Computed values

[PBEsol] Au2In3Ag (R3m): density of states within about 0.2 eV of the Fermi level = 0.331 states/eV per atom
[SevenNet-0 (machine-learned potential)] NiPt3Si4 (#6): bulk modulus = 163 GPa
[LDA] Sr2SnGeF8 (#99) (remark: doubtful: it includes the strain energy of another functional's geometry): formation energy = -3.38 eV per atom
[MACE-MPA-0 (machine-learned potential)] ordered Ga1.5In0.5O3 (#146): formation energy = -1.90 eV per atom
[LDA] Sn3SiGe2 (#44): computed band gap = 0.00 eV
[CHGNet 0.3.0 (machine-learned potential)] ErNi2Si2 (#139): volume = 14.7 Å³ per atom; vs lab value: volume = 14.84 Å³/atom (295 K, diffraction)
[EAM (force field)] Co3Pt3Fe2 (R3m): bulk modulus = 187 GPa
[LAK] delafossite PdCoO2 (R-3m), +2% biaxial strain in the (0001) plane (remark: doubtful): density of states within about 0.2 eV of the Fermi level = 0.151 states/eV per atom